Calculated properties

| Formula | Space group | System | observed | Functional | Remark | Result |
|---|---|---|---|---|---|---|
| orthorhombic PbK₂PCl | No. 65 | (100)-oriented surface, film 6.5 angstroms in thickness | - | LDA | - | surface formation energy 0.15 J/m^2 |
| rhombohedral Sb₂Se₃ | - | nanosheet, layer number N = 1 | Sb2Se3 (orthorhombic, Pbnm setting, Pnma): ionisation energy = 5.13 eV ((100) face, XPS valence band edge and secondary electron cut-off) | HSE06 | - | ionisation energy 5.73 eV |
| rhombohedral AlIn₂YO₆ | No. 146 | - | - | r²SCAN | - | volume 12.0 Å³/atom |
| orthorhombic NbIr₂BiS₈ | No. 31 | nanosheet, layer number N = 1 | - | r²SCAN+D3(BJ) | - | ΔEf -0.57 eV per atom |
| InAlO3 | R3m | (11-20) surface, 6.5 Å film | - | WC | - | electron affinity 4.90 eV |
| rhombohedral ordered Sn₀.₅Ge₀.₅ | No. 166 | (112̄0)-oriented surface, 8.8 Å layer with hydrogen surface passivation | - | BLYP | doubtful: the gap is so narrow that the bands may be crossed or inverted | calculated direct band gap 0.133 eV |
| Ga2Al3As4Sb | Cm | Si substituting for Ga (next to 1 As and 3 Sb), 1 in 6 | - | PBEsol | doubtful | substitution energy E_sub 1.12 eV |
| trigonal Ag₂Au | No. 164 | (0001)-oriented surface, film 7.2 angstroms in thickness | - | PBE | - | surface formation energy 0.86 J/m^2 |
| B2AsSb | R3m | neutral Sb vacancy, 28-atom cell, from the pure elements | - | revPBE | doubtful: it includes the strain energy of another functional's geometry | ΔEf 4.28 eV |
| tetragonal ordered Al₀.₅In₀.₅ | No. 123 | - | - | PBE | - | unit cell dimension a 3.207 angstrom; c-axis lattice parameter 4.288 angstrom; density 5.340 g/cm3; average nearest-neighbour interatomic distance 3.121 angstrom; shortest interatomic distance 3.121 angstrom |
| orthorhombic AlCuPt₂ | No. 47 | v_{Al}⁰, +1% biaxial strain in the (100) plane ({110} in the parent tetragonal cell), 32-atom supercell, referenced to the pure elements | - | PBE | - | ΔEf 3.03 eV |
| tetragonal AlCuCoV | No. 99 | - | - | PBE | - | average DOS within approximately ±0.2 eV of the Fermi level 0.834 states/eV per atom; average Fermi velocity 2.337 10⁵ m/s; electron spin polarization in an energy window around EF -8.45 %; largest local spin magnetic moment μ_spin 0.456 μ_B |
| Hf2ZrMoPb2 | C2/m | neutral Pb-on-Hf antisite, 36-atom cell | - | r²SCAN | - | average DOS within approximately ±0.4 eV of the Fermi level 0.589 states/eV per atom |
| monoclinic YLa₅O₉ | No. 8 | - | - | PBEsol | - | unit cell dimension a 13.69 angstrom; unit cell dimension b 3.880 angstrom; c-axis lattice parameter 8.993 angstrom |
| GeBiSbTe4 | R3m | sheet, 1 layer | - | rVV10 | doubtful: the gap is so narrow that the bands may be inverted | directionally averaged hole effective mass (harmonic mean) 0.468 m_e |
| rhombohedral Al₄Mg | No. 166 | (101̄1)-oriented surface, film 5.0 angstroms in thickness | - | PBE | - | average nearest-neighbour interatomic distance 2.670 angstrom; film thickness (nucleus to nucleus) 4.018 angstrom; shortest interatomic distance 2.601 angstrom |
| ε-TiH2 | I4/mmm | (101) surface, 12.7 Å film | - | PBE | - | average DOS within approximately ±0.2 eV of the Fermi level 0.544 states/eV per atom |
| cubic AlMoTi₂ | No. 225 | - | - | PBEsol | - | unit cell dimension a 6.287 angstrom |
| Cu2ScGaO4 | P-3m1 | neutral H interstitial, 32-atom cell | - | AM05 | doubtful | calculated largest Eg near the Fermi energy 0.250 eV |
| trigonal ordered Ga₀.₅Al₀.₅N | No. 156 | Ge_{N} (site 6 of 6), 1 of 24 replaced | - | LDA | doubtful: it includes the strain energy of another functional's geometry | substitution energy E_sub 6.60 eV |
| IrPtO4 | P-421m | (100) surface, 9.1 Å film | - | PBEsol | - | average DOS within approximately ±0.2 eV of the Fermi level 0.589 states/eV per atom |
| cubic PtNa₂H₆ | No. 225 | - | - | PET-OMAD-S+D3(BJ) (machine-learned potential) | - | volume 9.8 Å³/atom |
| rhombohedral GeSb₂Te₄ | No. 160 | nanosheet, layer number N = 1 | - | HSE06 | - | calculated direct band gap 0.753 eV |
| GaTe | R3m | sheet, 2 layers | GaTe (C2/m): band gap = 1.67 eV (nanostructure, 4 layers, room-temperature photoluminescence peak) | HSE06@PBE | - | calculated electronic band gap 1.55 eV |